When SrFeP (space group #194) is calculated with r²SCAN, the formation energy is -0.62 eV per atom.

When Cs2AgNiF6 (space group #26) is calculated with r2SCAN+U, the mean atomic volume is 16.2 A^3/atom.

When NaF2(BF4) (space group P-1) is calculated with TASK, the calculated offset of the lowest direct gap above the band gap from the TASK meta-GGA is 0.01 eV.

We ran r²SCAN on CaCuSeF (space group #129) and found that its calculated Eg (direct) is 1.82 eV.

When orthorhombic perovskite sodium nickel fluoride is calculated with r2SCAN+U, the formation energy is -2.61 eV per atom.

We ran r²SCAN on YbNiB4 (space group #55) and found that its mean atomic volume is 9.3 A^3/atom. Measurements on it find a volume of 9.40 Å³/atom (295 K, diffraction).

When AlSbO4 (aluminum antimonate) (space group #65) is calculated with r²SCAN, the volumetric mass density is 5.77 g/cc, the E_compound − E_competing phases is 7 meV/atom and the cohesive energy of the solid is 5.22 eV per atom.

We ran r2SCAN+U on La2FeAlO6 (space group #65) and found that its magnetic moment is 0.00 μB/atom.

We ran r2SCAN+rVV10 on SrEu(CO3)2 (space group #148) and found that its volumetric mass density is 4.23 g/cc, its E_compound − E_competing phases is 68 meV/atom and its cohesive energy of the solid is 6.09 eV per atom.

We ran HSE06 on ordered LiI0.5Br0.5 (space group #156) and found that its calculated band gap is 5.12 eV.

We ran r²SCAN on YIrPtSnSi (space group #129) and found that its formation energy is -1.07 eV per atom.

When CaAu2 (space group #74) is calculated with r²SCAN, the compression modulus is 76 GPa.

We ran r2SCAN+rVV10 on Li2CaSiS4 (space group #121) and found that its volumetric mass density is 2.29 g/cc, its E_compound − E_competing phases is -4 meV/atom and its cohesive energy of the solid is 4.36 eV per atom.

We ran r2SCAN with spin-orbit coupling on Rb2AgIrBr6 (space group Fm-3m) and found that its valence-band-edge spin splitting calculated with r²SCAN is 0.000 meV, its αR (VBM, r2SCAN) is 0.00 eV Å, its CB-edge spin splitting Δc from r2SCAN is 0.000 meV, its Rashba parameter at the conduction band minimum (r2SCAN) is 0.00 eV Å and its valley splitting Δv of the valence band edge at the r²SCAN level is 0.000 meV.

We ran r²SCAN on SmAgSb2 (space group P4/nmm) (remark: 4f moments left out) and found that its magnetic moment is 0.00 μB/atom.

We ran r²SCAN on NH4Cl (ammonium chloride) (space group #215) and found that its magnetic moment is 0.00 μB/atom.

When KLa2Pt3As3 (space group P-6m2) is calculated with r²SCAN, the magnetic moment is 0.00 μB/atom.

We ran G0W0 with spin-orbit coupling on YSCl (space group #59) and found that its calculated band gap is 4.75 eV.

When RbFeO3 (space group #194) is calculated with r2SCAN+U, the highest magnetic moment on any atom is 2.65 μ_B, the μ0M is 0.00 T and the energetic preference for ferromagnetism over the lowest-lying alternative ordering is -153 meV per magnetic atom.

We ran r²SCAN on Mn4WN5 (space group #4) and found that its highest magnetic moment on any atom is 3.74 μ_B, its μ0M is 0.09 T and its energetic preference for ferromagnetism over the lowest-lying alternative ordering is -248 meV per magnetic atom.

When Rb3Mo2Cl9 (space group #164) is calculated with r2SCAN+U, the magnetic moment is 0.00 μB/atom.

We ran PBE on Nb4Ru (space group #87) and found that its magnetic moment is 0.00 μB/atom.

When Li3ScBi2 (space group #72) is calculated with r2SCAN+rVV10, the magnetic moment is 0.00 μB/atom.

When MnFe5Al4 (space group P4/m) is calculated with PBEsol, the formation energy is -0.26 eV per atom.